Computed values

formula & symmetry & system & measured & functional & result \\
\hline
rhombohedral diantimony tritelluride & - & copper on the antimony site (Cu_Sb), 12.5% Cu doping & undoped Sb2Te3 (R-3m): band gap = 0.28 eV & HSE12 & calculated largest E_g near the Fermi energy 0.771 eV; calculated energy separation between the highest filled and lowest empty states 0.000 eV \\
Ag8In2Sn & C2/m & - & - & DFT-PBEsol & B_0 100 GPa \\